r2SCAN run on TiTaAl4 (Amm2) finished: cell volume per atom = 15.8 Å^3/atom
PBEsol run on awaruite (Ni3Fe), +1.2% biaxial strain in the (001) plane finished: cell volume per atom = 10.7 Å^3/atom [experiment: unstrained Ni3Fe (Pm-3m): volume 11.14 Å³/atom (diffraction)]
PET-MAD-S 1.6+D3(BJ) (machine-learned potential) run on Sb2Te3 (R-3m, #166), -1% biaxial strain in the (0001) plane finished: cell volume per atom = 32.5 Å^3/atom [experiment: unstrained Sb2Te3 (R-3m): volume 31.24 Å³/atom (diffraction)]
PBEsol run on ZrNbIr2 (Amm2, #38) finished: cell volume per atom = 16.9 Å^3/atom
PBEsol run on Pb2ZrSnO6 (Amm2, #38), at 9 GPa finished: cell volume per atom = 13.3 Å^3/atom
MS2 run on NiFe (R-3m, #166) finished: cell volume per atom = 10.9 Å^3/atom [experiment: NiFe (P4/mmm): volume 11.49 Å³/atom (diffraction)]
PBE+D3 run on delta′-LiAl3 (Pm-3m) finished: cell volume per atom = 15.8 Å^3/atom
MACE-MPA-0 (machine-learned potential) run on BaAu2ZrSe4 (Imm2) finished: cell volume per atom = 31.7 Å^3/atom
PET-OMAD-S (machine-learned potential) run on FeB-type YNi, at 10 GPa finished: cell volume per atom = 17.3 Å^3/atom [experiment: YNi (Pnma) at ambient pressure: volume 20.34 Å³/atom (diffraction)]
revTPSS run on Ca (P63/mmc, #194) finished: cell volume per atom = 41.8 Å^3/atom [experiment: Ca (Fm-3m): volume 43.34 Å³/atom (diffraction)]
Stillinger-Weber (force field) run on Zn5S3Se2 (Cm, #8), +1% uniaxial strain along [001] finished: cell volume per atom = 21.2 Å^3/atom
GFN1-xTB (tight binding) run on CuBr2 (C2/m, #12) (remark: doubtful: it relaxed to a cell whose proportions differ from the given one's by over 8%) finished: cell volume per atom = 24.1 Å^3/atom [experiment: volume 25.58 Å³/atom (293 K, diffraction)]
MACE-MPA-0 (machine-learned potential) run on BiInH6 (P4/mmm), P4/mmm order with 33% unlike pairs finished: cell volume per atom = 16.3 Å^3/atom
PET-OMat-S+D3(BJ) (machine-learned potential) run on MgGeO3 (Cm, #8) finished: cell volume per atom = 10.9 Å^3/atom [experiment: MgGeO3 (C2/c): volume 10.88 Å³/atom (293 K, diffraction)]
PBE+D3(BJ) run on InGa3Te4 (P3m1, #156), +1.5% biaxial strain in the (0001) plane finished: cell volume per atom = 31.9 Å^3/atom
Stillinger-Weber (force field) run on HgZnSe2 (R3m, #160), -2% biaxial strain in the (0001) plane finished: cell volume per atom = 24.7 Å^3/atom
PBEsol run on AlGaO3 (R-3, #148) finished: cell volume per atom = 9.3 Å^3/atom
LDA run on Ru2FeSi (Fm-3m) finished: cell volume per atom = 12.1 Å^3/atom
SevenNet-0 (machine-learned potential) run on HgSbO2 (R-3m, #166) (remark: doubtful: it relaxed to a cell whose proportions differ from the given one's by over 8%) finished: cell volume per atom = 24.3 Å^3/atom
PET-MAD-S 1.6 (machine-learned potential) run on HfWO5 (Pmma, #51), at 5 GPa finished: cell volume per atom = 12.3 Å^3/atom
PBEsol run on alpha-NaMnO2 (C2/m, #12) finished: cell volume per atom = 10.7 Å^3/atom [experiment: volume 10.70 Å³/atom (diffraction)]
PET-OMAD-S (machine-learned potential) run on Nb2TaN3 (P-6m2, #187), at 4 GPa finished: cell volume per atom = 10.5 Å^3/atom
PBE run on InGaSb2 (P3m1), -3% biaxial strain in the (0001) plane finished: cell volume per atom = 31.7 Å^3/atom
PBE+U run on EuNd2FeGe2 (Pnma, #62) finished: cell volume per atom = 25.9 Å^3/atom